Calculated properties

| crystal | space group | system | method | remark | result | experimental value |
|---|---|---|---|---|---|---|
| HgSnSe (mercury tin selenide) | Cmme | -1% (001) biaxial strain | r2SCAN+rVV10 | - | lattice constant a 5.852 Å; b 5.947 Å; cell parameter along the c axis 8.979 Å; D_calc 8.466 g/cm³; mean nearest-neighbour distance 2.823 Å; shortest Hg–neighbor distance in the first coordination shell 2.926 Å | - |
| WNbTe4 | Amm2 | - | r2SCAN+rVV10 | - | lattice constant a 14.07 Å; b 3.611 Å; cell parameter along the c axis 6.254 Å; D_calc 8.226 g/cm³; mean nearest-neighbour distance 2.761 Å; mean separation ⟨d⟩ between niobium and its 6 closest neighbors 2.787 Å | - |
| MgZn3S4 (magnesium zinc sulfide) | Amm2 | - | r2SCAN | - | lattice constant a 3.856 Å; b 7.719 Å; cell parameter along the c axis 10.93 Å; D_calc 3.561 g/cm³; mean nearest-neighbour distance 2.347 Å | - |
| Na3AuSe2 (sodium gold selenide) | R-3c | - | r2SCAN | - | lattice constant a 7.874 Å; cell parameter along the c axis 17.29 Å; D_calc 4.549 g/cm³; mean nearest-neighbour distance 2.700 Å | - |
| AlNbO4 | Cmmm | - | HSE06 | - | lattice constant a 6.356 Å; b 6.489 Å; cell parameter along the c axis 2.977 Å; D_calc 4.974 g/cm³; mean nearest-neighbour distance 1.938 Å; shortest Nb–neighbor distance in the first coordination shell 1.955 Å | - |
| beta-SrCN2 | - | external pressure of 6 GPa | PBEsol | - | lattice constant a 3.797 Å; cell parameter along the c axis 14.97 Å; D_calc 3.403 g/cm³; mean nearest-neighbour distance 1.556 Å; shortest N–neighbor distance in the first coordination shell 1.231 Å; maximum distance from N to its first-shell neighbors 1.231 Å | SrCN2 (R-3m) at ambient pressure: a = 3.973, c = 15.028 Å (293 K, diffraction) |
| YSc2In2N5 (yttrium scandium indium nitride) | R-3m | -1.5% (0001) biaxial strain | r2SCAN | - | lattice constant a 3.263 Å; cell parameter along the c axis 39.99 Å; D_calc 6.463 g/cm³; mean nearest-neighbour distance 2.295 Å; shortest Sc–neighbor distance in the first coordination shell 2.258 Å; maximum distance from Sc to its first-shell neighbors 2.286 Å | - |
| In2SeS | Pmn21 | - | r2SCAN | - | lattice constant a 4.051 Å; b 4.801 Å; cell parameter along the c axis 10.85 Å; D_calc 5.363 g/cm³; mean nearest-neighbour distance 2.568 Å | - |
| BaPdGe3 | I4mm | -1% uniaxial strain along [110] | r2SCAN | - | lattice constant a 4.573 Å; cell parameter along the c axis 10.39 Å; D_calc 7.057 g/cm³; mean nearest-neighbour distance 2.725 Å; shortest Ge–neighbor distance in the first coordination shell 2.541 Å; maximum distance from Ge to its first-shell neighbors 2.721 Å | unstrained BaPdGe3 (I4mm): a = 4.551 Å (single crystal, single-crystal X-ray diffraction) |
| HfZr2S2Se4 | P3m1 | - | r2SCAN+D3(BJ) | - | lattice constant a 3.734 Å; cell parameter along the c axis 18.23 Å; D_calc 5.586 g/cm³; mean nearest-neighbour distance 2.625 Å; shortest Hf–neighbor distance in the first coordination shell 2.551 Å; maximum distance from Hf to its first-shell neighbors 2.677 Å | - |
| Co2Al3 intermetallic | I4/mmm | - | r2SCAN | - | lattice constant a 2.931 Å; cell parameter along the c axis 14.17 Å; D_calc 5.423 g/cm³; mean nearest-neighbour distance 2.435 Å | - |
| MgHfPtZn intermetallic | F-43m | - | r2SCAN | - | lattice constant a 6.463 Å; D_calc 11.40 g/cm³; mean nearest-neighbour distance 2.799 Å; shortest Zn–neighbor distance in the first coordination shell 2.799 Å; maximum distance from Zn to its first-shell neighbors 2.799 Å | - |
| InGaAl2N4 (indium gallium aluminum nitride) | Amm2 | -1% (001) biaxial strain | r2SCAN | - | lattice constant a 3.188 Å; b 6.393 Å; cell parameter along the c axis 9.240 Å; D_calc 5.194 g/cm³; mean nearest-neighbour distance 1.923 Å; shortest In–neighbor distance in the first coordination shell 2.088 Å | - |
| 1T-PdSe2 | P-3m1 | -1% uniaxial strain along [0001] | r2SCAN | - | lattice constant a 3.764 Å; cell parameter along the c axis 4.979 Å; D_calc 7.183 g/cm³; mean nearest-neighbour distance 2.528 Å; shortest Pd–neighbor distance in the first coordination shell 2.528 Å; maximum distance from Pd to its first-shell neighbors 2.528 Å | unstrained PdSe2 (distorted pyrite-type orthorhombic, Pbca): density 6.77 g/cm³ |
| Zr5Al2 | C2/m | at 6 GPa | r2SCAN | - | lattice constant a 9.871 Å; b 4.065 Å; cell parameter along the c axis 6.953 Å; D_calc 6.114 g/cm³; mean nearest-neighbour distance 2.970 Å; mean distance d_avg of the 12 nearest atoms from the Zr site 3.042 Å | - |
| NaScIn2Cl6 (sodium scandium indium chloride) | R3 | - | r2SCAN | - | lattice constant a 7.336 Å; cell parameter along the c axis 17.64 Å; D_calc 3.092 g/cm³; mean nearest-neighbour distance 2.656 Å | - |
| Ca2In4SO7 | R3m | - | r2SCAN | - | lattice constant a 6.687 Å; cell parameter along the c axis 16.33 Å; D_calc 5.384 g/cm³; mean nearest-neighbour distance 2.228 Å | - |
| Ga2AlNP2 | Imm2 | at 4 GPa | r2SCAN | - | lattice constant a 3.581 Å; b 3.632 Å; cell parameter along the c axis 14.88 Å; D_calc 4.160 g/cm³; mean nearest-neighbour distance 2.140 Å; shortest P–neighbor distance in the first coordination shell 2.271 Å | - |
| Ti2Au3 intermetallic | P4/nmm | - | r2SCAN | - | lattice constant a 3.389 Å; cell parameter along the c axis 14.67 Å; D_calc 13.53 g/cm³; mean nearest-neighbour distance 2.771 Å | - |
| Mg2HgZn2S5 (magnesium mercury zinc sulfide) | R3m | - | r2SCAN | - | lattice constant a 3.955 Å; cell parameter along the c axis 48.79 Å; D_calc 4.072 g/cm³; mean nearest-neighbour distance 2.398 Å | - |
| double perovskite Ba2HoSbO6 | - | - | PBEsol | not the ground state | lattice constant a 8.393 Å; D_calc 7.385 g/cm³; mean nearest-neighbour distance 2.210 Å | a = 8.412 Å (neutron powder diffraction) |
| Sc4AsSe3 | Cmmm | +1% (001) biaxial strain | r2SCAN | - | lattice constant a 7.834 Å; b 11.06 Å; cell parameter along the c axis 3.830 Å; D_calc 4.921 g/cm³; mean nearest-neighbour distance 2.704 Å; shortest Se–neighbor distance in the first coordination shell 2.741 Å | - |
| ZrTaRu intermetallic | I4mm | - | r2SCAN | - | lattice constant a 3.202 Å; cell parameter along the c axis 10.35 Å; D_calc 11.68 g/cm³; mean nearest-neighbour distance 2.766 Å | - |
| Ta2Nb2Co | I4/mmm | - | r2SCAN | - | lattice constant a 3.209 Å; cell parameter along the c axis 15.86 Å; D_calc 12.33 g/cm³; mean nearest-neighbour distance 2.733 Å; mean separation ⟨d⟩ between cobalt and its 8 closest neighbors 2.698 Å | - |